Task: estimate the HSE06 hybrid DFT result for PbSnMgTe3 (C2/c) (C2 order with 71% unlike pairs) (remark: doubtful: a label or description may not fit the structure that was computed).
Answer: lattice parameter a 7.708 Å, cell length b 13.34 Å, c-axis length 7.647 Å and angle between the a and c axes of the conventional cell 108.8 deg

Q: What does r2SCAN meta-GGA give for tetragonal As4 La5 Sb1 (I4/mmm) ((001) plane strained biaxially by +0.75%)?
A: The lattice parameter a is 4.473 Å, the c-axis length is 31.26 Å, the ρ is 5.926 g/cm³, the average nearest-neighbor distance is 3.085 Å, the shortest La–X distance (X in the first shell) is 3.046 Å and the longest La–neighbour distance in the first coordination sphere is 3.243 Å.

Task: estimate the r2SCAN meta-GGA result for tetragonal Ag3 Cu1 S2 (I4$_1$/a).
Answer: lattice parameter a 9.201 Å, c-axis length 10.90 Å, ρ 6.497 g/cm³, average nearest-neighbor distance 2.334 Å, shortest Ag–X distance (X in the first shell) 2.432 Å and longest Ag–neighbour distance in the first coordination sphere 2.842 Å
As measured, Ag3 Cu1 S2 (jalpaite, I41/amd) has a density of 6.82 g/cm³ (measured density).

Q: What does HSE06+D3 give for hexagonal B1 F15 O3 Te3 (P6$_3$/m) ((0001) plane strained biaxially by -3%)?
A: The lattice parameter a is 8.891 Å, the c-axis length is 9.085 Å, the ρ is 3.879 g/cm³, the average nearest-neighbor distance is 1.744 Å, the shortest Te–X distance (X in the first shell) is 1.826 Å and the longest Te–neighbour distance in the first coordination sphere is 1.871 Å.
In the lab, unstrained B1 F15 O3 Te3 (P63/m) shows a = 9.218, c = 9.207 Å (diffraction).

Q: What does r2SCAN meta-GGA give for cubic Bi1 Ir1 Ti6 (Pm$\bar{3}$) (under 1.5 GPa)?
A: The lattice parameter a is 5.117 Å, the ρ is 8.532 g/cm³, the average nearest-neighbor distance is 2.514 Å, the shortest Ir–X distance (X in the first shell) is 2.826 Å, the longest Ir–neighbour distance in the first coordination sphere is 2.826 Å and the volume change is -1.015 %.

Task: estimate the HSE06 hybrid DFT result for hexagonal WO$_3$ (P6/mmm).
Answer: lattice parameter a 7.370 Å, c-axis length 3.790 Å, ρ 6.479 g/cm³, average nearest-neighbor distance 1.896 Å, shortest O–X distance (X in the first shell) 1.895 Å and longest O–neighbour distance in the first coordination sphere 1.898 Å
When WO3 (P6/mmm) is measured, a = 7.298, c = 3.899 Å (powder, diffraction). When WO3 (P21/c) is measured, the density is 7.16 g/cm³.

Q: What does DFT (PBEsol) give for hexagonal Cu1 Ni5 (P$\bar{6}$m2) ((0001) plane strained biaxially by -0.75%)?
A: The lattice parameter a is 2.435 Å, the c-axis length is 12.20 Å, the ρ is 9.461 g/cm³, the average nearest-neighbor distance is 2.435 Å, the shortest Cu–X distance (X in the first shell) is 2.435 Å and the longest Cu–neighbour distance in the first coordination sphere is 2.507 Å.

Q: What does DFT (PBEsol) give for alpha-Co (P6$_3$/mmc) (uniaxial strain ∥ [1$\bar{1}$00]: -0.8%)?
A: The lattice parameter a is 2.439 Å, the c-axis length is 3.966 Å, the ρ is 9.522 g/cm³, the average nearest-neighbor distance is 2.434 Å, the shortest Co–X distance (X in the first shell) is 2.434 Å and the longest Co–neighbour distance in the first coordination sphere is 2.460 Å.
When unstrained Co (hcp, P63/mmc) is measured, a = 2.506, c = 4.069 Å. When unstrained Co (α, hexagonal, P63/mmc) is measured, the density is 8.9 g/cm³.

Q: What does r2SCAN meta-GGA give for hexagonal In1 N2 Y3 (P6$_3$/mmc) (under 8 GPa)?
A: The lattice parameter a is 3.430 Å, the c-axis length is 20.91 Å, the ρ is 6.382 g/cm³, the average nearest-neighbor distance is 2.509 Å, the shortest N–X distance (X in the first shell) is 2.349 Å and the longest N–neighbour distance in the first coordination sphere is 2.444 Å.

Q: What does HSE06 hybrid DFT give for Sr2HfPtO6 (C2/m) (at 5 GPa)?
A: The lattice parameter a is 9.714 Å, the cell length b is 5.593 Å, the c-axis length is 5.660 Å, the ρ is 8.553 g/cm³, the average nearest-neighbor distance is 2.093 Å and the shortest Sr–X distance (X in the first shell) is 2.508 Å.

Q: What does r2SCAN meta-GGA give for tetragonal Au1 Cu1 Pd6 (P4/mmm)?
A: The lattice parameter a is 3.905 Å, the c-axis length is 7.781 Å, the ρ is 12.58 g/cm³ and the average nearest-neighbor distance is 2.715 Å.

Task: estimate the r2SCAN meta-GGA result for CaAuBi (P63/mmc).
Answer: lattice parameter a 4.788 Å, c-axis length 8.264 Å, ρ 9.029 g/cm³, average nearest-neighbor distance 2.993 Å, shortest Ca–X distance (X in the first shell) 3.451 Å and longest Ca–neighbour distance in the first coordination sphere 3.451 Å